Calculated properties

Task: estimate the r2SCAN+D3(BJ) result for GeSe2 [Ibam, no. 72].
Answer: cell volume per atom 29 Å³ per atom

Q: What does PET-OMAD-S (machine-learned potential) give for Ag3Cu3Sn2 [Pm, no. 6] (biaxial ε∥ = -1.5%, (001) plane)?
A: The strain energy is 2.632 meV per atom and the direction-averaged in-plane stress σip (positive for tension) is -1.778 GPa.

Q: What does LDA give for Ta2WCN2 [Pm, no. 6] (biaxial ε∥ = +2.4%, (010) plane)?
A: The D(E) averaged from about 0.2 eV below to about 0.2 eV above EF is 0.155 states/eV per atom.

Task: estimate the GGA-PBEsol result for Pb4TiRuTa2O12 [I4/mmm, no. 139].
Answer: cell volume per atom 13 Å³ per atom

Task: estimate the GGA-PBEsol result for Na3AlCSe [Ima2, no. 46] (biaxial ε∥ = -2%, (001) plane).
Answer: strain energy 3.524 meV per atom and direction-averaged in-plane stress σip (positive for tension) -1.351 GPa

Task: estimate the r2SCAN+D3(BJ) result for tetragonal AgI [P4/nmm, no. 129].
Answer: cell volume per atom 31 Å³ per atom
Experiment gives AgI (P6mm) a volume of 34.45 Å³/atom (diffraction).

Q: What does r²SCAN give for CoRuGeSi [P4mm, no. 99] ((110) plane strained biaxially by -3%, remaining dimensions unchanged)?
A: The D(E) averaged from about 0.2 eV below to about 0.2 eV above EF is 0.534 states/eV per atom, the average Fermi velocity is 2.880 10⁵ m/s, the strain energy is 40.48 meV per atom and the direction-averaged in-plane stress σip (positive for tension) is -18.36 GPa.

Q: What does GGA-PBE give for CdS [P63/mmc] (+3% biaxial strain in the (11-20) plane, other dimensions held)?
A: The average nearest-neighbor distance ⟨dNN⟩ is 2.796 angstrom, the minimum distance from Cd to its nearest neighbors is 2.796 angstrom and the largest Cd–ligand distance in the first coordination shell is 2.865 angstrom.

Task: estimate the SevenNet-l3i5 (machine-learned potential) result for CoPtNi2Al4 [I4/mmm, no. 139] (biaxial ε∥ = -0.5%, (001) plane).
Answer: strain energy 0.134 meV per atom and direction-averaged in-plane stress σip (positive for tension) -0.330 GPa

Task: estimate the GGA-PBEsol result for InAl [R-3m] (at 8 GPa).
Answer: lattice constant a 3.049 angstrom, lattice constant c 14.06 angstrom, volumetric mass density 6.239 g cm⁻³, average nearest-neighbor distance ⟨dNN⟩ 2.931 angstrom, minimum distance from Al to its nearest neighbors 2.931 angstrom and largest Al–ligand distance in the first coordination shell 3.049 angstrom

Q: What does vdW-DF-C09 give for InSb3S6 [R3m]?
A: The me* is 0.22 m_e.

Task: estimate the GGA-PBEsol result for ordered Hf0.5Ti0.5O2 [P21/m, no. 11] (cell parameters taken from HfZrO4).
Answer: calculated E_gap 2.4 eV
As measured, Hf0.5Ti0.5O2 (orthorhombic, Pbcn) has an optical gap of 3.42 eV (film, as deposited, indirect allowed transition, XPS Hf:Ti 0.48:0.52, optical absorption).

Q: What does GGA-PBEsol give for a 2D form of WTe2 (uniaxial Δa/a0 = +3%, with a the shortest lattice vector)?
A: The mh* (harmonic average over directions) is 0.399 m_e, the strain energy is 8.344 meV per atom and the uniaxial stress as force per unit width (positive for tension) is 2.454 N/m.

Q: What does rev-vdW-DF2 give for ordered SnS0.5Se0.5 [Amm2, no. 38] (biaxial ε∥ = -1%, (001) plane)?
A: The lattice constant a is 4.152 angstrom, the unit cell dimension b is 4.144 angstrom, the lattice constant c is 11.65 angstrom, the volumetric mass density is 5.773 g cm⁻³, the average nearest-neighbor distance ⟨dNN⟩ is 2.679 angstrom and the minimum distance from Sn to its nearest neighbors is 2.611 angstrom.

Q: What does optB88-vdW give for AsCl3 [R-3] (at 1 GPa)?
A: The me* is 1.16 m_e.

Q: What does PET-OMAD-S (machine-learned potential) give for GeBiSbTe4 [I-4m2, no. 119] (remark: without LO-TO splitting)?
A: The highest optical phonon frequency at Γ is 113 cm⁻¹.

Task: estimate the r²SCAN result for ordered Hf0.75Zr0.25O2 [P2/m, no. 10].
Answer: lattice constant a 4.829 angstrom, unit cell dimension b 3.219 angstrom, lattice constant c 9.662 angstrom, volumetric mass density 8.343 g cm⁻³, average nearest-neighbor distance ⟨dNN⟩ 2.080 angstrom and angle β between the conventional lattice vectors a and c 90.07 deg

Q: What does HSEsol give for ZnSiN2 [P3m1, no. 156]?
A: The calculated E_gap is 2.0 eV.

Q: What does r²SCAN give for Sr2VOF6 [Cc, no. 9]?
A: The net magnetic moment μ is 0.1 μB/atom.

Q: What does r²SCAN give for MgGaAlSe4 [I-4, no. 82] (at a pressure of 1 GPa)?
A: The me* is 0.25 m_e.

Q: What does PBE0 give for CdHgZn2Se4 [P3m1] (+1% biaxial strain in the (0001) plane)?
A: The calculated E_gap is 1.5 eV.

Task: estimate the HSE result for In3AlN4 [P3m1] (on the lattice of Ga3AlN4).
Answer: calculated E_gap 1.9 eV

Q: What does GGA-PBEsol give for RuCr2MoN4 [Pmm2, no. 25]?
A: The D(E) averaged from about 0.2 eV below to about 0.2 eV above EF is 0.602 states/eV per atom.

Task: estimate the r²SCAN result for Mn2NiO3 [P-3m1].
Answer: calculated E_gap 1.8 eV

Q: What does PET-OMat-S (machine-learned potential) give for pyrite-type PtP2 [Pa-3] (-1.5% biaxial strain in the (001) plane)?
A: The cell volume per atom is 15 Å³ per atom.
In the lab, unstrained PtP2 (Pa-3) shows a volume of 15.40 Å³/atom (diffraction).

Q: What does PBE+U give for BaY2Cr2O7 [C2/m, no. 12]?
A: The cell volume per atom is 13 Å³ per atom.

Q: What does Stillinger-Weber (force field) give for ordered Cd0.25Hg0.5Zn0.25Te [Pmm2, no. 25]?
A: The cell volume per atom is 32 Å³ per atom.

Q: What does PBE+D3 give for ordered In0.5Ga0.25Al0.25As0.75P0.25 [Cm, no. 8] (biaxial ε∥ = +2.4%, (001) plane)?
A: The me* is 0.04 m_e.

Task: estimate the r2SCAN+SOC result for a 2D form of ReSeTe.
Answer: D(E) averaged from about 0.2 eV below to about 0.2 eV above EF 0.590 states/eV per atom

Q: What does HSE06@PBE give for a sheet of TlI?
A: The E_vac − E_VBM is 5.7 eV.

Task: estimate the GGA-PBEsol result for ThNi5 [P6/mmm] (+1.5% biaxial strain in the (0001) plane).
Answer: cell volume per atom 14 Å³ per atom
Experimentally, unstrained ThNi5 (P6/mmm) has a volume of 13.96 Å³/atom (diffraction).

Q: What does revPBE give for MgGeO2 [Cmc21, no. 36]?
A: The me* is 0.41 m_e.